Calculated properties

Task: estimate the PET-MAD-S 1.6+D3(BJ) (machine-learned potential) result for rhombohedral ordered Cd0.75Zn0.25Te (R3m).
Answer: formation energy from the elements -0.53 eV per atom

Task: estimate the MACE-MPA-0 (machine-learned potential) result for orthorhombic BeCd4STe4 (Imm2).
Answer: formation energy from the elements -0.43 eV per atom

Task: estimate the LDA result for monoclinic InGaS2Se (Cm) (remark: doubtful: it includes the strain energy of another functional's geometry).
Answer: formation energy from the elements -0.60 eV per atom

Q: What does PET-MAD-S 1.6 (machine-learned potential) give for cubic MgZnTl2F6 (Fm-3m)?
A: The formation energy from the elements is -2.74 eV per atom.

Q: What does PBEsol+D3(BJ) give for Ag2HgSnS4 (I-42m)?
A: The formation energy from the elements is -0.29 eV per atom.

Task: estimate the r2SCAN result for CsHF2 (R-3m).
Answer: formation energy from the elements -2.39 eV per atom
As measured, CsHF2 (I4/mcm) has a formation enthalpy of -923.9 kJ/mol (298.15 K, evaluated thermochemical table).

Task: estimate the MS-B86bl result for hexagonal ordered Ba0.5Sr0.5 (P63/mmc).
Answer: formation energy from the elements 0.01 eV per atom

Q: What does r2SCAN give for orthorhombic Sc4AsP2Te (Cmmm)?
A: The formation energy from the elements is -1.58 eV per atom.

Task: estimate the r2SCAN result for hexagonal TaAlB4 (P6/mmm).
Answer: formation energy from the elements -0.37 eV per atom

Task: estimate the r2SCAN+D3(BJ)-ATM result for rhombohedral AlRhF6 (R-3).
Answer: formation energy from the elements -2.80 eV per atom

Task: estimate the LDA result for K2H2S (C2/c).
Answer: formation energy from the elements -0.79 eV per atom

Q: What does r2SCAN+rVV10 give for monoclinic La3FeRu2Co6 (C2/m)?
A: The formation energy from the elements is 0.02 eV per atom.

Task: estimate the r2SCAN result for rhombohedral VZrCN (R3m).
Answer: formation energy from the elements -1.12 eV per atom

Task: estimate the r2SCAN+rVV10+SOC result for trigonal ordered ZnSe0.5Te0.5 (P3m1).
Answer: formation energy from the elements -0.64 eV per atom

Task: estimate the HSE06 result for monoclinic Ge7C (Pm).
Answer: formation energy from the elements 0.32 eV per atom

Task: estimate the SG4 result for tetragonal Hf3Ru2Cu (P4/mmm).
Answer: formation energy from the elements -0.55 eV per atom

Q: What does MACE-MPA-0+D3(BJ) (machine-learned potential) give for Cd3Zn2Se2Te3 (R3m)?
A: The formation energy from the elements is -0.45 eV per atom.

Task: estimate the r2SCAN+rVV10 result for trigonal Zr2SSe2Te (P3m1).
Answer: formation energy from the elements -1.52 eV per atom

Q: What does PBEsol give for Ti3NbAl4 (C2)?
A: The formation energy from the elements is -0.32 eV per atom.

Q: What does LDA give for orthorhombic Na2MgBrClI2 (Immm)?
A: The formation energy from the elements is -1.60 eV per atom.

Q: What does PBEsol give for Sr4SbBiO (I4mm)?
A: The formation energy from the elements is -1.58 eV per atom.

Task: estimate the optB88-vdW result for monoclinic HfPt2S2Se4 (Cm).
Answer: formation energy from the elements -0.80 eV per atom

Q: What does HSE06 give for rhombohedral AgBiSTe (R3m)?
A: The formation energy from the elements is -0.21 eV per atom.

Q: What does SevenNet-l3i5 (machine-learned potential) give for tetragonal Ag2ZnBr4 (I-4)?
A: The formation energy from the elements is -0.68 eV per atom.

Task: estimate the PBEsol result for monoclinic In3GaP2Sb2 (C2/m).
Answer: formation energy from the elements 0.01 eV per atom

Task: estimate the optB86b-vdW result for orthorhombic Ba4AsBr5 (Immm) (remark: doubtful: it includes the strain energy of another functional's geometry).
Answer: formation energy from the elements -2.21 eV per atom

Q: What does SevenNet-l3i5 (machine-learned potential) give for orthorhombic Ba2HfO4 (Pbam)?
A: The formation energy from the elements is -3.01 eV per atom.

Q: What does PET-MAD-S 1.6 (machine-learned potential) give for orthorhombic Cs4Mg2Pb2As3P (Fmm2)?
A: The formation energy from the elements is -0.53 eV per atom.

Q: What does r2SCAN+D4 give for ZnGa2Se2S2 (C2)?
A: The formation energy from the elements is -0.85 eV per atom.

Q: What does LDA give for cubic La4SeO3 (Pm-3m)?
A: The formation energy from the elements is -2.56 eV per atom.

Q: What does r2SCAN give for cubic K2CdZnF6 (Fm-3m)?
A: The formation energy from the elements is -2.76 eV per atom.

Q: What does HSE06 give for rhombohedral ordered In0.625Ga0.375P (R3m)?
A: The formation energy from the elements is -0.37 eV per atom.